Calculated properties

With GGA-PBEsol, we obtain for Na4AlInI6 in C2/m (remark: doubtful: it relaxed to a cell whose proportions differ from the given one's by over 8%) a longitudinal acoustic velocity (polycrystalline average) of 2.648 km/s, a polycrystalline transverse sound velocity of 1.403 km/s and a Debye temperature from elastic constants of 143.4 K.
With MACE-MPA-0 (machine-learned potential), we obtain for cubic AuGaMgY in No. 216 (remark: without LO-TO splitting) a highest-frequency Γ mode without LO–TO splitting of 188 cm-1.
With DD-r²SCANH, we obtain for monoclinic CdMg2S3SeZn in No. 6 a computed energy gap of 3.77 eV.
Calculations on trigonal BrH3Sr2 in No. 164 with r²SCAN+D3(BJ) yield a CBM effective mass of 0.50 m0.
Calculations on CuV2O6 in P-1 (+0.5% uniaxial strain along [001]) with MACE-MPA-0+D3(BJ) (machine-learned potential) (remark: without LO-TO splitting) yield a highest-frequency Γ mode without LO–TO splitting of 844 cm-1.
With GGA-PBEsol, we obtain for cubic Ba2HoO6Sb in No. 225 (remark: not the ground state) a largest single-site spin moment (m_max) of 3.834 μ_B.
Calculations on tetragonal Al2GaIn2Sb5 in No. 119 with PET-MAD-S 1.6 (machine-learned potential) yield a formation energy per atom of -0.23 eV atom⁻¹.
Calculations on triclinic C2N2NiS2 in No. 2 with MS1 yield a magnetization M of 0.00 μB/atom.
Calculations on tetragonal AlMoNbW in No. 99 with GGA-PBEsol yield an elastic stiffness constant C33 of 260.1 GPa, an elastic stiffness constant C44 of 86.37 GPa, a direction-averaged Drude plasma frequency of 4.372 eV, a basal-plane Drude plasma energy ħω_p of 4.299 eV, a Drude plasma energy ħω_p along the c axis of 4.516 eV and a direction-averaged ρλ of 9.410 10⁻¹⁶ Ω m².
In the lab, unstrained O3V2 (C2/c) shows a band gap of 0.6 eV (at an unstated temperature). Calculations on corundum-type O3V2 (ε_biax = -3.6% in the (10-10) plane, all other strains zero) with HSEsol (remark: doubtful) yield a computed energy gap of 0.47 eV.
Calculations on Zr2NbAu in P4/mmm with MACE-MPA-0 (machine-learned potential) yield a lowest Γ-point phonon frequency excluding acoustic modes (imaginary reported as negative) of 92.42 cm-1.
Calculations on orthorhombic S2Zr in No. 61 with HISS yield a computed smallest valence-to-conduction band gap at the same k-point of 2.259 eV.